According to MEAM (force field), NiAl3 (11-20) (space group R-3m) (7.2 Å film) has a surface energy of 1.1 J/m2.
According to GGA-PBE, the (11-20) surface of Mg3P2 (space group P-3m1) (8.3 Å film) has an ionization energy of 4.3 eV.
According to SCAN, rhombohedral Sb (under -1% of biaxial strain in the (0001) plane) (remark: doubtful) has a density of states within about 0.4 eV of the Fermi level of 0.215 states/eV per atom.
According to PBE+D3(BJ), ZrTiSn3Se10 (space group Cm) has an energy of formation of -0.7 eV/atom.
At the PET-OMat-S (machine-learned potential) level, a neutral Ir vacancy in Lu2IrAgBi2 (space group R3m) (24-atom cell, from the pure elements) shows a defect formation energy of 1.1 eV.
According to GGA-PBE, Ta2NbMoCo12 (space group Imm2) has an energy of formation of -0.2 eV/atom.
At the GGA-PBE level, hexagonal FeGe (10-10) (15.8 Å film) shows a density of states within about 0.2 eV of the Fermi level of 0.786 states/eV per atom, a spin polarisation near the Fermi level of -36.92 % and a largest spin moment on one atom of 1.865 μB.
At the GGA-PBEsol level, MoP (space group P-6m2) shows an energy of formation of -0.8 eV/atom.
At the GGA-PBE level, Hg2TeSe (space group P-4m2) shows a density of 7.491 g/cm³, a mean distance to the nearest neighbour of 2.770 Å, a mean distance from Te to its 4 nearest neighbours of 2.853 Å and a mean distance from Se to its 4 nearest neighbours of 2.742 Å.
According to HSE06@PBE, a (010) film of ZrO2 (about 8 Å thick, with W for the outermost Zr) has a calculated band gap of 2.7 eV.
According to SevenNet-0+D3(BJ) (machine-learned potential), In8O11N (space group P1) (middle pair) (remark: doubtful: the cells may differ in a second way, such as a distortion that only some of them made, so their differences needn't come from the stated change) has an interaction energy of the pair (negative for attraction) of 0.535 eV.
At the HSE06@PBE level, GeSiO4 (010) (space group P2_1/c) (4.3 Å film) shows an electron affinity of 5.0 eV.
According to GGA-PBEsol, baddeleyite TiO2 (010) (9.7 Å film) has a mean distance to the nearest neighbour of 1.878 Å, a distance between the film's outermost nuclei of 8.667 Å and a shortest distance between two atoms of 1.768 Å.
In experiments on MgZnO2 (alloy, P63mc), the band gap is 4.5 eV (film). At the HSE06@PBE level, the (11-20) surface of MgZnO2 (space group R3m) (4.9 Å film) shows a calculated smallest direct gap of 3.822 eV.
According to r²SCAN+rVV10, Al2Ga2MgZnO8 (space group Imm2) (remark: doubtful) has a hole mass (harmonic mean over directions) of 2.218 m_e.
According to PBE+D4, V_{Zn}⁰ (site 1 of 2) in CdHg2Zn2Te5 (space group Cm) (30-atom cell) has a calculated widest gap near the Fermi level of 0.520 eV and a calculated gap between filled and empty levels of 0.000 eV.
According to GGA-PBEsol, W2Mo (001) (space group I4/mmm) (14.2 Å film) has a surface energy of 4.3 J/m2.
According to LDA, Bi_{Nb} in NbMoS4 (space group Pmma) (1 in 4) has a density of states within about 0.4 eV of the Fermi level of 0.407 states/eV per atom.
Experiment gives Fe (Im-3m) a work function of 4.67 eV ((001) face). According to GGA-PBEsol, Fe (001) (space group Fm-3m) (5.5 Å film) has a work function of 4.9 eV.
At the RPBE+D3 level, InGa2Al3N6 (space group P3m1) shows a calculated widest gap near the Fermi level of 1.102 eV and a calculated gap between filled and empty levels of 1.102 eV.
At the GGA-PBEsol level, V_{N}⁰ (site 6 of 8) in In3Al5N8 (space group Pm) (32-atom cell) (remark: doubtful) shows a net spin moment of the cell of 0.170 μB and a largest spin moment on one atom of 0.005 μB.
According to LDA, a sheet of MoReS4 (space group Pmma) (1 layer) (remark: doubtful: it includes the strain energy of another functional's geometry) has an energy of formation of -0.7 eV/atom.
When Pd (Fm-3m) is measured, the work function is 5.12 eV (given as minus the chemical potential of the bulk metal). According to vdW-DF-cx, face-centered cubic Pd (001) (5.9 Å film) has a work function of 5.2 eV.
According to GGA-PBE, PdNiGeSi (010) (space group Pmc2_1) (17.7 Å film) has a work function of 4.3 eV.
According to rSCAN, HfTaNbC3 (110) (space group I4mm) (9.1 Å film) has a work function of 3.5 eV.
In the lab, MgO (Fm-3m) shows an ionisation energy of 9.1 eV (UPS). According to GGA-PBEsol, MgO (110) (space group Fm-3m) (8.9 Å film) has an ionization energy of 4.7 eV.
In experiments on Si0.5Ge0.5 (alloy, amorphous), the optical gap is 1.45 eV (film, hydrogenated a-Si,Ge:H, about 50 at.% Ge, glow discharge, Tauc plot). At the GGA-PBEsol level, SiGe (space group Cm) shows a calculated widest gap near the Fermi level of 0.446 eV and a calculated gap between filled and empty levels of 0.446 eV.
At the LDA level, Cd_{Zn}⁰ (site 1 of 3) in CdZn3S4 (space group P3m1) (32-atom cell, from the pure elements) (remark: doubtful: it includes the strain energy of another functional's geometry) shows a defect formation energy of 0.3 eV.
According to HSE06@PBE, the (11-20) surface of GaAl2P3 (space group P3m1) (3.9 Å film) has an ionization energy of 6.4 eV.
At the LDA level, Sn2SiGeO8 (space group Immm) shows a hole mass (harmonic mean over directions) of 1.334 m_e, a shear modulus (Hill average) of 124.4 GPa, a Young's modulus (Hill average) of 316.5 GPa and a highest zone-centre vibration of the computed cell of 819.6 cm⁻¹.
According to r²SCAN, Bi_{Sb} in AuSb2 (space group Pa-3) (6.25% Bi) has a density of states within about 0.4 eV of the Fermi level of 0.406 states/eV per atom.
According to GGA-PBEsol, a neutral Ge vacancy in GeSi2C2Sn (space group P3m1) (24-atom cell) has a density of states within about 0.4 eV of the Fermi level of 0.169 states/eV per atom.